| compound | space group | system | theory | result | expt. |
|---|---|---|---|---|---|
| Hf₂BeSi | Amm2, orthorhombic | - | r2SCAN meta-GGA | cell volume per atom 16.3 Å³/atom | - |
| Na₁₆In₄GeTe₁₂ | I23, cubic | gap: HSE06, wavelength: 248, thickness: 500 | r²SCAN with spin-orbit coupling, by independent particles and with the shift to HSE06's gap | polarization anisotropy of the absorption onset with spin-orbit coupling 0.00 eV; linear absorption coefficient at a wavelength of 248 nm including spin-orbit effects 87.83 per μm; maximum theoretical photovoltaic efficiency of a 500 nm thick absorber layer including spin-orbit coupling 28.0 %; ε_∞ (IPA+SOC) 6.32 | - |
| GeO2 | P3121 | temperature: 300 | Boltzmann equation in PET-MAD, on a structure that the potential relaxed and DFT didn't | mean phonon thermal conductivity κ_ph at 300 K from the Peierls-Boltzmann equation with a learned interatomic potential 6.74 W m⁻¹ K⁻¹; κ_L along the highest-κ_L direction (BTE, MLIP, 300 K) 10.39 W m⁻¹ K⁻¹; lattice thermal conductivity along the least conductive direction at 300 K (BTE, machine-learned potential) 4.91 W m⁻¹ K⁻¹; ratio of maximum to minimum directional lattice thermal conductivity at 300 K from the Boltzmann transport equation with a machine learning interatomic potential 2.12; direction-averaged LTC in the isotopically pure limit at 300 K (MLP-based phonon BTE) 6.82 W m⁻¹ K⁻¹; average phonon linewidth as a percentage of frequency at 300 K from a BTE calculation with a machine learning potential (MLP) 1.62 % | GeO2 (P42/mnm): thermal conductivity = 52.9 W/(m K) (film, 1100 nm, along c, 300 K, time-domain thermoreflectance) |
| Ba₄Al₈O₁₅ | P6₃22, hexagonal | - | r2SCAN meta-GGA | net spin moment 0.00 Bohr magnetons per atom | - |
| Ti₃Rh₅B₂ | P4/mbm, tetragonal | - | r2SCAN meta-GGA | ρ 8.80 g/cm³; cohesive energy 6.12 eV/atom; total density of states (TDOS) at E_F 0.523 per eV per atom | - |
| ordered Cs₂.₅Rb₀.₅InBiAs (100) | C2/m, monoclinic | - | r²SCAN+rVV10 | ionization potential (IP) 2.23 eV | - |
| Y2GaPb5 | P4/mmm | - | r2SCAN meta-GGA | formation enthalpy -0.37 eV/atom | - |
| TlPb2InSe4 | Cmmm | - | r2SCAN meta-GGA | shear modulus G 24 GPa; elastic modulus 61 GPa | - |
| V₂W₂O₁₁ | P2₁/c, monoclinic | - | r²SCAN+U | formation enthalpy -2.22 eV/atom | - |
| CaCu2Ga | Pnma | (101) surface | r2SCAN meta-GGA | E_vac − E_F 2.79 eV | - |
| PtAg₃ | Pm-3m, cubic | element: Pt | r2SCAN meta-GGA | mean Pt 4f7/2 core-level shift due to screening 0.65 eV | - |
| Hf₂(BO₄)(PO₄) | I-4m2, tetragonal | (100) slab | r2SCAN meta-GGA | surface energy 0.88 J m⁻² | - |
| BaPbV2O7 | P21/c | - | HSE06 hybrid DFT | computed direct gap E_g^dir 4.32 eV | - |
| Te₃Se | P3₁21, trigonal | - | HSE06 hybrid DFT | computed direct gap E_g^dir 0.56 eV | - |
| layered LiNbO₂ | - | - | r2SCAN meta-GGA | r2SCAN electronic dielectric constant 8.27 | - |
| Ga₃GeO₆ (110) | Ia-3, cubic | - | r2SCAN meta-GGA | surface energy 0.01 J m⁻² | - |